Calculated properties

r2SCAN gives the (001) surface of AgBS2 (C2/c) (4.6 Å film) a mean distance to the closest neighbouring atom of 1.925 Å, a film thickness measured between the outermost atomic centers of 3.744 Å and a closest atom–atom distance of 1.730 Å. MACE-MPA-0 (machine-learned potential) predicts that a neutral Zn vacancy in Mg3CdZn2O6 (C222) (48-atom supercell, referenced to the pure elements) has an E_f of 3.96 eV. vdW-DF-cx predicts that a substitutional P impurity at the O site in Li3SrNb4O12 (Im-3) (1/24 substitution) has a density of electronic states g(E) within roughly 0.4 eV on either side of the Fermi level of 0.101 states/eV per atom. r2SCAN predicts that Cd substituting for In (site 1 of 5) in In5AlN4As2 (P3m1) (1 in 15) has a ΔE_sub of 0.03 eV. HSE06 predicts that cubic perovskite SrFeO3 has a highest spin moment of any atom of 3.629 μ_B. In the lab, it shows an ordered moment of 2.96 μB (cubic perovskite, single crystal, for Fe, 2 K, single-crystal neutron diffraction). r2SCAN gives Sr2Pd2In3 (C2/m) a closest atom–atom distance of 2.748 Å. r2SCAN gives a neutral As vacancy in MgAs2O6 (P-31m) (cell size N_atoms = 27) a mean outward relaxation of the nearest neighbours around the defect of 0.108 Å and a maximum atomic displacement in the host lattice of 0.122 Å. PBEsol gives the (100) surface of Ga3Al2P5 (Imm2) (5.8 Å film) an electron affinity of 5.17 eV. SevenNet-0 (machine-learned potential) predicts that a neutral Al vacancy (site 3 of 3) in Ga3Al3N5As (P3m1) (48-atom supercell, referenced to the pure elements) has an E_f of -0.31 eV. r2SCAN predicts that Sn substituting for Ti in Ti2GaN (P63/mmc) (1 in 16) has a density of electronic states g(E) within roughly 0.4 eV on either side of the Fermi level of 0.422 states/eV per atom. r2SCAN predicts that a (111)-oriented surface of Cu3Au-type MgPt3 (slab thickness = 4.5 Å) has a mean distance to the closest neighbouring atom of 2.720 Å, a film thickness measured between the outermost atomic centers of 2.499 Å and a closest atom–atom distance of 2.699 Å. DD-RSH-CAM predicts that Zn substituting for Ge (site 3 of 3) in CaGe2O5 (P-1) (1 in 8) has a theoretical occupied-unoccupied gap of 3.219 eV, a total spin moment ms of the cell of 2 μ_B and a highest spin moment of any atom of 0.682 μ_B. PBEsol gives a substitutional Sc impurity at the Zr site in ZrCuGe (Pnma) (1/8 substitution) a density of electronic states g(E) within roughly 0.4 eV on either side of the Fermi level of 0.446 states/eV per atom. PBEsol gives a (110) film of EuIn4 (about 9 Å thick, with Sn for the outermost In) (remark: doubtful) a density of electronic states g(E) within roughly 0.2 eV on either side of the Fermi level of 0.742 states/eV per atom. HSE06 predicts that Y2Sc3GaN6 (C2/m) has a volume per atom of 12.2 Å³ per atom. vdW-DF-cx gives a substitutional In impurity at the Mg site (site 2 of 3) in BaMg6Ag2 (P4/mmm) (doped with 8.33% indium) a density of electronic states g(E) within roughly 0.4 eV on either side of the Fermi level of 0.494 states/eV per atom.